trigonal Hf4Si2CP in P-3m1 / PBEsol / volume 16.5 Å³/atom
rhombohedral CaIn2CdCl6 in R3 / r2SCAN / volume 28.8 Å³/atom
tetragonal RuAl2 in I4/mmm / PET-OMAD-S+D3(BJ) (machine-learned potential) / volume 13.2 Å³/atom
orthorhombic Cu2ZnGeSTe3 in Amm2, at p = 6 GPa / r2SCAN / volume 22.9 Å³/atom
cubic TiPdNi4 in F-43m, uniaxial strain ∥ [001]: +2.4% / r2SCAN / volume 12.1 Å³/atom
monoclinic hafnium trisulfide (HfS3) in P21/m / HSE06+D3 / volume 20.6 Å³/atom
trigonal HgZn5S5Se in P3m1 / PBEsol / volume 20.7 Å³/atom
rhombohedral HfAl4C5 in R-3m / PBEsol / volume 10.2 Å³/atom
TiCu3Al8 in C222, at 6 GPa / r2SCAN / volume 14.7 Å³/atom
tetragonal HgPt5Pd2 in I4/mmm / PBEsol / volume 15.4 Å³/atom
zircon (ZrSiO4), (110) plane strained biaxially by +1% / HSE06 / volume 11.0 Å³/atom; vs expt.: unstrained ZrSiO4 (I41/amd): volume = 10.88 Å³/atom (diffraction)
orthorhombic CdGa3 in Cmmm, uniaxial strain ∥ [010]: +1% / PBEsol (remark: doubtful: it relaxed to a cell whose proportions differ from the given one's by over 8%) / volume 18.8 Å³/atom
rhombohedral RbPrSe2 in R-3m / CHGNet 0.3.0 (machine-learned potential) / volume 34.1 Å³/atom; vs expt.: volume = 32.34 Å³/atom (153 K, diffraction)
orthorhombic sodium aurate (NaAuO2) in Cmcm, uniaxial strain ∥ [010]: +3% / PBEsol / volume 15.0 Å³/atom
SnIn4Se7 in P-3m1 / optB88-vdW / volume 27.1 Å³/atom
orthorhombic YBO2Se in Cmc21, uniaxial strain ∥ [010]: +1.2% / HSE06 / volume 19.6 Å³/atom
ZnPb3O4 in Amm2 / MACE-MPA-0 (machine-learned potential) / volume 20.2 Å³/atom
Li3MgGa4 in P-4m2 / PBEsol / volume 16.1 Å³/atom
orthorhombic scandium(III) selenide (Sc2Se3) in Fddd / HSE06 / volume 24.2 Å³/atom
rhombohedral GeSn8C in R3m, at p = 0.5 GPa / PBEsol / volume 29.4 Å³/atom
rhombohedral Hf2Mn3Ga in R-3m, at p = 20 GPa / PBEsol / volume 13.0 Å³/atom
orthorhombic ordered SrNi2Mg1.5Zn1.5 in Cmmm / PET-OMat-S (machine-learned potential) / volume 18.6 Å³/atom
orthorhombic WSn2 in Fddd / r2SCAN / volume 20.9 Å³/atom
FePSe in P21/c / PBEsol / volume 14.1 Å³/atom